Simulation summary

CsCl-type zirconium cobalt by DFT (PBE) -> average volume per atom 16 Å3/atom; vs measured: volume = 16.09 Å³/atom (diffraction)
A15 Ti3Ir by BEEF-vdW -> site-resolved spin magnetic moment of Ti 0.00 μB
goslarite (ZnSO4·7H2O) by r2SCAN meta-GGA -> E_coh 3.69 eV atom⁻¹
α-bismuth tantalate by HSE06 hybrid DFT -> ε_∞ 4.95
wolframite indium tantalate by AM05 -> elastic stiffness coefficient c33 293 GPa, elastic stiffness coefficient c44 75.0 GPa, elastic stiffness coefficient c66 69.0 GPa
FeB-type YNi by revPBE -> lattice constant a 7.207 Å, lattice parameter b 4.159 Å, length of lattice vector c 5.547 Å; vs measured: a = 7.12 Å (single crystal, single-crystal rotation and Weissenberg X-ray photographs, on the paper's own axes)
almandine garnet Fe3Al2Si3O12 by RPBE -> E_f -2.0 eV atom⁻¹; vs measured: formation enthalpy = -5265.5 kJ/mol (almandine, 298 K, assessed for consistency with phase equilibria)
cubic perovskite barium titanate by HSE06+D3 -> E_f -3.3 eV atom⁻¹; vs measured: BaTiO3 (P4mm): formation enthalpy = -1660 kJ/mol (298 K, Barin's thermochemical tables)
tungsten ditelluride [Pmn2_1] by rev-vdW-DF2 (remark: the same as without the splitting, since it is a metal in rev-vdW-DF2) -> highest Γ phonon frequency (with NAC) 231 1/cm
B2 NiGa [Pm-3m] by MS2 -> average volume per atom 12 Å3/atom; vs measured: volume = 12.02 Å³/atom (diffraction)
Rb3Ti3O(PO4)3(P2O7) [Pca2_1] by vdW-DF3-opt2 -> average volume per atom 14 Å3/atom
AuTeI [P21/c] by r2SCANh -> lattice constant a 7.716 Å, lattice parameter b 7.832 Å, length of lattice vector c 7.266 Å, lattice angle β 106.59 °; vs measured: a = 7.313, b = 7.624, c = 7.255 Å (crystal structure determination, on the paper's own axes)
Sr2ZnSn2OS6 [P-421m] by r2SCAN+D3 -> average volume per atom 25 Å3/atom
Li2EuGeS4 [I-42m] by RPBE -> site-resolved spin magnetic moment of Eu 6.86 μB
NaYTe4O10 [P4_2/nbc] by revTPSS -> average volume per atom 17 Å3/atom; vs measured: volume = 16.82 Å³/atom (298 K, diffraction)
antimony telluroiodide [C2/m] by vdW-DF3-opt2 -> computed direct band gap 0.98 eV
barium manganese arsenide [I4/mmm] by revTPSS -> E_f -0.7 eV atom⁻¹
β-gallium(II) sulfide [P6_3/mmc] by DFT (PBE) -> average volume per atom 25 Å3/atom; vs measured: volume = 21.57 Å³/atom (diffraction)
rutile cobalt(II) fluoride by rVV10 -> elastic stiffness coefficient c33 191 GPa, elastic stiffness coefficient c44 33.0 GPa, elastic stiffness coefficient c66 83.8 GPa
Cs5P5Se12 [P-4] by B3LYP -> average volume per atom 39 Å3/atom; vs measured: volume = 33.46 Å³/atom (292 K, diffraction)
Ce7Ni3 [P6_3mc] by DFT (PBE) -> site-resolved spin magnetic moment of Ce 0.00 μB
zircon-type lutetium phosphate by rev-vdW-DF2 -> E_f -3.1 eV atom⁻¹; vs measured: formation enthalpy = -1956 kJ/mol (powder, 298.15 K, oxide-melt solution calorimetry)
orthorhombic platinum silicide [Pnma] by vdW-DF2 -> lattice constant a 6.052 Å, lattice parameter b 3.715 Å, length of lattice vector c 6.130 Å; vs measured: a = 5.595, b = 3.603, c = 5.932 Å (diffraction, on the paper's own axes)
Lu5Sn3 [P6_3/mcm] by RPBE -> E_f -0.6 eV atom⁻¹